DFT results

| Compound | Symmetry | System | Theory | Remark | Result | experiment |
|---|---|---|---|---|---|---|
| cubic Laves phase Al2Gd | - | - | vdW-DF3-opt2 | - | bulk modulus 78 GPa | bulk modulus = 75.3 GPa |
| L12 Rh3Sc | - | - | SCAN | - | magnetic moment 0.00 μB/atom | - |
| orthorhombic gadolinium monosilicide | Pnma | - | r2SCAN+rVV10 | - | formation energy -0.86 eV/atom | - |
| monoclinic MnCuO2 | - | - | vdW-DF3-opt2 | - | elastic constant C33 376 GPa; elastic constant C44 29.2 GPa; elastic constant C66 39.8 GPa | - |
| rhombohedral YCsTe3O8 | R-3 | at the r2SCAN geometry | HISS | - | calculated least direct gap 5.29 eV | - |
| monoclinic tin selenohypodiphosphate | P2_1/c | - | HSEsol | - | lattice constant a 6.766 Å; lattice constant b 7.732 Å; lattice constant c 11.732 Å; cell angle β 124.73 degrees | a = 6.808, b = 7.682, c = 11.667 Å (single crystal, 293 K, single-crystal X-ray diffraction, on the paper's own axes) |
| orthorhombic cerium tritelluride | Cmcm | - | MS2 | in its own antiferromagnetic order | magnetic moment 0.00 μB/atom | - |
| monoclinic Mn2Al3Si3O14H3 | P2_1/m | - | PBE+U | - | volume 9.4 Å³/atom | volume = 9.33 Å³/atom (diffraction) |
| cubic holmium nickel antimonide (HoNiSb) | F-43m | - | r2SCANh | 4f levels left out | calculated band gap 0.68 eV | band gap = 0.15 eV (thermal activation gap) |
| strontiofluorite (strontium fluoride) | - | at the r2SCAN geometry | PBEsol with ACBN0's U's | - | calculated band gap 10.90 eV | - |
| perovskite barium zirconium sulfide | Pnma | - | BEEF-vdW | - | lattice constant a 7.162 Å; lattice constant b 10.068 Å; lattice constant c 7.068 Å | a = 7.064, b = 9.984, c = 7.022 Å (powder X-ray diffraction, on the paper's own axes) |
| tetragonal Sr-122 | I4/mmm | - | r2SCANh | - | calculated least direct gap 0.60 eV | - |
| diamond cubic Si | Fd-3m | on the r2SCAN structure | HSE06 with spin-orbit coupling | - | calculated least direct gap 3.27 eV | smallest direct gap = 3.38 eV (298 K, approximate, transition at zone centre, electromodulation reflectance) |
| tetragonal ZnEu2Ge2OS6 | P-42_1m | - | LAK | - | magnetic moment 1.17 μB/atom | - |
| orthorhombic lead hafnate | Pbam | - | B3LYP | - | lattice constant a 5.951 Å; lattice constant b 11.834 Å; lattice constant c 8.274 Å | a = 5.856, b = 11.729, c = 8.212 Å (100 K, diffraction, on the paper's own axes) |
| rock-salt lead selenide | - | - | MS2 | without LO-TO splitting | highest zone-center phonon 48 cm-1 | zone-centre TO phonon = 44 cm⁻¹ (NaCl type, 77 K) |
| YMnO3 | P63cm | - | BEEF-vdW | - | volume 12.8 Å³/atom | volume = 12.52 Å³/atom (200 K, diffraction) |
| LuCd4O(BO3)3 | Cm | - | DFT (r2SCAN) | - | calculated least direct gap 2.77 eV | - |
| AgBiP2Se6 | R-3 | - | rVV10 | - | lattice constant a 6.786 Å; lattice constant c 39.698 Å | a = 6.652, c = 39.615 Å (293 K, diffraction) |
| tetragonal PbLi2GeS4 | I-42m | - | hybrid DFT (HSE06) | - | lattice constant a 6.533 Å; lattice constant c 7.816 Å | a = 6.522, c = 7.76 Å |
| hexagonal potassium nonahydridorhenate | P-62m | - | rVV10 | - | volume 11.8 Å³/atom | volume = 12.30 Å³/atom (diffraction) |
| C15 Al2Sc | - | - | r2SCAN+rVV10 | - | cohesive energy 4.43 eV per atom | - |
| orthorhombic cerium nickel carbide (CeNiC2) | Amm2 | - | DFT (r2SCAN) | - | elastic constant C33 251 GPa; elastic constant C44 116 GPa; elastic constant C66 74.0 GPa | - |
| layered VLiO2 | R-3m | - | DFT-PBE | - | formation energy -2.24 eV/atom | - |
| alpha-beryllium sulfate | - | - | B3LYP | - | lattice constant a 4.620 Å; lattice constant c 6.951 Å | a = 4.493, c = 6.894 Å (tetragonal) |
| Li2CdGeS4 | Pmn21 | - | vdW-DF-cx | - | volume 21.2 Å³/atom | volume = 21.10 Å³/atom (296 K, diffraction) |
| B1 rubidium fluoride | - | - | DFT-PBE | - | longitudinal speed of sound 3.39 km/s; transverse speed of sound 1.89 km/s; Debye temperature 217 K | longitudinal speed of sound = 3.42 km/s (rock salt, polycrystal), transverse speed of sound = 1.82 km/s (rock salt, polycrystal), Debye temperature = 215.1 K (rock salt, single crystal, 295 K, from elastic constants, Hill average of room-temperature elastic constants, ultrasonic pulse) |
| monoclinic bismuth cadmium sulfide (Bi2CdS4) | C2/m | - | HSE06+D3 | - | lattice constant a 12.874 Å; lattice constant b 3.929 Å; lattice constant c 14.407 Å; cell angle β 116.39 degrees | a = 13.12, b = 3.986, c = 14.623 Å (single crystal, 296.2 K, single-crystal X-ray diffraction, on the paper's own axes) |
| CsCl-type RhHf | - | - | r2SCAN0 | - | volume 17.4 Å³/atom | volume = 16.80 Å³/atom (diffraction) |
| monoclinic VLaI5O16 | P2_1/c | - | RPBE | - | volume 17.9 Å³/atom | volume = 15.52 Å³/atom (293 K, diffraction) |
| inverse Heusler Fe2CoSi | F-43m | - | OFR2 | - | magnetic moment 1.25 μB/atom | saturation moment per atom = 1.248 μB (inverse Heusler Xa (Hg2CuTi type)) |
| livingstonite (HgSb4S8) | - | - | rev-vdW-DF2 | - | calculated band gap 0.93 eV | band gap = 1.6 eV (295 K, p-type) |